Computed values

Pt2AgNiSi4 in Pm, +1.5% biaxial strain in the (001) plane | r2SCAN | calculated band gap 0.00 eV
BaO6PdSe2 in #15 | HSE06 | volume 17.6 Å³/atom
MnPt2Zr in #47, under biaxial strain of +1% in the (001) plane | r2SCAN-L (remark: not the ground state) | net magnetic moment 0.00 μB/atom
Li2Rb2S4Zr in #21, C222 site ordering, fraction of unlike pairs = 50% | HSE06 | calculated band gap 3.97 eV
C10H16N2S2 in #2, pressurized to 1 GPa | rVV10 | volume 9.2 Å³/atom
H3Te2 in #1 | r2SCAN+D3(BJ) | hole mass (harmonic mean over directions) 0.435 m_e
ReTa2 in #139 | LDA | elastic Debye temperature 352.2 K
CuF2LiPb2S2 in #115 | SevenNet-0 (machine-learned potential) | formation energy -1.27 eV/atom
AsS3Y3 in #8, same cell size and shape as In3AsS3 | evGW0@r2SCAN | calculated smallest direct gap 2.805 eV | median energy of the optical transitions 6.259 eV
CoSe2 in C2/m, at 6 GPa | r2SCAN+rVV10 | volume 16.1 Å³/atom; vs experimental value: CoSe2 (Pa-3) at ambient pressure: volume = 16.76 Å³/atom (diffraction)
Li3NbO4 in #12 | AM05 | formation energy -2.34 eV/atom
Ga2InSe2Te in #156, under biaxial strain of +1% in the (0001) plane | HSE06+D3 | calculated smallest direct gap 0.793 eV | energy relative to the unstrained cell 1.477 meV/atom | mean in-plane stress, positive in tension 0.932 GPa
BaHgAsF in P4/nmm | HSE06 | calculated smallest direct gap 0.266 eV
ClCrO, isolated sheet, uniaxial ΔL/L_0 = -1% along the in-plane direction orthogonal to a shortest lattice vector | r2SCAN | transverse strain in the plane 0.165 %
Li2ZnBr2I2 in P1, +1% uniaxial strain along [010] | r2SCANh | calculated smallest direct gap 4.614 eV
CdHg4SeTe4 in Imm2 | r2SCAN+rVV10 | formation energy -0.25 eV/atom
K2VI5Br in I4mm | PBEsol+DMFT | largest lasting moment of a d shell in the paramagnet 1.358 μB | largest instantaneous moment of a d shell 1.971 μB | mass enhancement of the quasiparticles 2.906
MgTaPd6 in P4/mmm | HISS | bulk modulus 170 GPa
Cr4Mo5Nb in #123 | PET-OMat-S (machine-learned potential) (remark: without LO-TO splitting) | highest zone-center phonon frequency 299 cm-1
Mo2Se10Sn3 in #12 | r2SCAN+rVV10 (remark: doubtful: the cells may differ in a second way, such as a distortion that only some of them made, so their differences needn't come from the stated change) | volume 24.8 Å³/atom
Al2N4SnZn in #6, under biaxial strain of -1% in the (001) plane | r2SCAN | volume 11.8 Å³/atom
ordered Mg0.4Zn0.6S in #44, -0.5% [010] uniaxial strain | HSE06 | volume 20.9 Å³/atom
C5H5ClIAs in #11, pressurized to 3 GPa | r2SCAN | calculated band gap 2.46 eV
HgMnF6 in C2/m | SCAN+rVV10 | volume 12.0 Å³/atom